| crystal | symmetry | theory | result | experiment |
|---|---|---|---|---|
| Sr3CaO4 | Pm-3m, #221 | r2SCAN+rVV10 | volume 16.2 Å³ per atom | - |
| Sr2TaO3(BO3) | P21, #4 | r2SCAN | volume 13.5 Å³ per atom | - |
| Na2PdC2 | P-3m1 | HSE06 | calculated least direct gap 1.72 eV | smallest direct gap 2.09 eV (powder, diffuse reflectance) |
| Ruddlesden-Popper Sr3Mn2O7 | - | r2SCAN | shear modulus 95.3 GPa; Young's modulus 237 GPa | - |
| RaFeO3 | C2/c, #15 | r2SCAN+U | density 7.32 g/cm³ | - |
| CrO3 | Ama2 | HSE06 | formation energy -1.28 eV per atom | CrO3 (orthorhombic, Ama2): formation enthalpy -589.5 kJ/mol (298 K) |
| Zr2Mn2TlAl | Cmcm, #63 | r2SCAN | density 7.79 g/cm³; energy above competing phases 37 meV/atom; cohesive energy 4.17 eV/atom; states at Fermi level 0.47 per eV per atom | - |
| LuSF | R-3m, #166 | HSE06 | net magnetic moment 0.00 μB per atom | - |